First-principles data

YScGaN3 (space group P3m1) | DFT (PBE) | V/N: 12.0 A^3/atom
BaSrRu2O6 (space group Imm2), +1% isotropic strain within the (001) plane | DFT-LDA | spin polarisation in the vicinity of the Fermi level: 2.09 % | max. atomic spin moment ms: 0.655 μ_B | energy relative to the unstrained structure: 2.028 meV/atom | average of the two in-plane principal stresses (tension taken as positive): 2.939 GPa
Ba2Sn (space group Pnma) | RPBE | V/N: 46.2 A^3/atom
γ-indium(II) selenide (space group R3m) | PBE+D3(BJ) | elastic stiffness c33: 34.07 GPa | elastic stiffness c44: 10.36 GPa | Poisson's ratio from the Hill-averaged bulk and shear moduli: 0.267 [lab value: C33 = 36 GPa]
ordered Sn0.25Si0.75 (space group P2_1/m) | DFT (r2SCAN) | mass per unit volume: 3.619 g/cm³ | mean distance to the closest neighbouring atom: 2.419 angstrom | cell length a: 7.044 angstrom | lattice parameter b: 3.984 angstrom | unit-cell parameter c: 13.28 angstrom | ∠(a, c) of the conventional cell: 90.54 °
WMoSe3Te (space group P3m1), -2.25% [1-100] uniaxial strain | GW (G₀W₀@LDA) (remark: doubtful) | computed Eg (direct): 0.891 eV
PbTiO3 (lead(II) titanate) (space group Amm2), +0.75% isotropic strain within the (001) plane | DFT (PBE) (remark: without LO-TO splitting) | highest optical phonon frequency at Γ: 585 cm-1 [lab value: unstrained PbTiO3 (tetragonal perovskite, P4mm): highest zone-centre phonon = 626.8 cm⁻¹ (ceramic, 300 K, unpolarised Raman)]
VWC2 (space group Pmm2), on the lattice of TaWC2 | DFT (PBEsol) | density of states within about 0.2 eV of the Fermi energy: 0.844 states/eV per atom | average Fermi velocity: 2.654 10⁵ m/s
K2CaH2Cl2 (space group P4/mmm) | HSE06@PBE | computed energy gap: 4.80 eV
Ni4AgCuSb2 (space group Pm) | PET-OMat-S (machine-learned potential) | B0: 121 GPa
Cu2MnBr6, atomically thin sheet, lattice fixed to that of Cu2ReBr6 | DFT (PBEsol) | E_vac − E_VBM: 5.79 eV
TiSnSe4 (space group P3m1), at p = 1.5 GPa | PET-OMat-S+D3(BJ) (machine-learned potential) | V/N: 22.6 A^3/atom